GGA-PBE predicts that a (0001)-oriented ordered Si0.5Ge0.5 surface (R-3m) (6.5 Å thick hydrogen-passivated film) has an ionization potential of 4.82 eV. GGA-PBEsol gives a (100)-oriented ordered Mg0.8Zn0.2O surface (C2/m) (d_slab = 17.2 Å) an ionization potential of 4.32 eV. PW91 gives a (10-10)-oriented R8 Si surface (R-3) (8.9 Å thick hydrogen-passivated film) an ionization potential of 4.76 eV. GGA-PBE gives a (110)-oriented NaS2 surface (I-42d) (d_slab = 10.3 Å) an ionization potential of 5.43 eV. r²SCAN predicts that the (11-20) surface of GeSi3C3Sn (P3m1) (8.3 Å film) has an ionization potential of 4.61 eV. r²SCAN gives a (001)-oriented InGaS3 surface (C2/m) (d_slab = 7.0 Å) (remark: doubtful: a label or description may not fit the structure that was computed) an ionization potential of 5.95 eV. GGA-PBE gives a (100)-oriented Sr2ZrTiO6 surface (I4/m) (d_slab = 5.7 Å) an ionization potential of 5.40 eV. r²SCAN predicts that the (100) surface of Tl2AlInSe4 (I-42m) (8.0 Å film) has an ionization potential of 6.14 eV. HSE06@PBE gives a (10-10)-oriented wurtzite AlP surface (P63mc) (d_slab = 10.0 Å) an ionization potential of 6.18 eV. PW91 predicts that a (010)-oriented GaAl3PSb3 surface (Cm) (d_slab = 8.5 Å) has an ionization potential of 4.84 eV. GGA-PBE predicts that a (100)-oriented Ga3Al2P3As2 surface (Imm2) (d_slab = 3.9 Å) has an ionization potential of 5.35 eV. HSE06 gives the (001) surface of AlPO4 (P21) (13.5 Å film) an ionization potential of 9.13 eV. GGA-PBE gives a two-dimensional crystal of CdTiBrCl5 an ionization potential of 7.55 eV. GGA-PBE gives a (110)-oriented sphalerite-type CdTe surface (d_slab = 9.4 Å) an ionization potential of 5.32 eV. Measurements on it find an ionisation energy of 5.78 eV ((110) face). GGA-PBEsol predicts that a (11-20)-oriented wurtzite AlSb surface (P63mc) (d_slab = 8.7 Å) has an ionization potential of 5.08 eV. Experimentally, AlSb (phase not stated) has an ionisation energy of 5.22 eV (photothreshold). r²SCAN gives a sheet of Janus SnSSe (P3m1) (1 layer) (remark: doubtful) an ionization potential of 6.30 eV.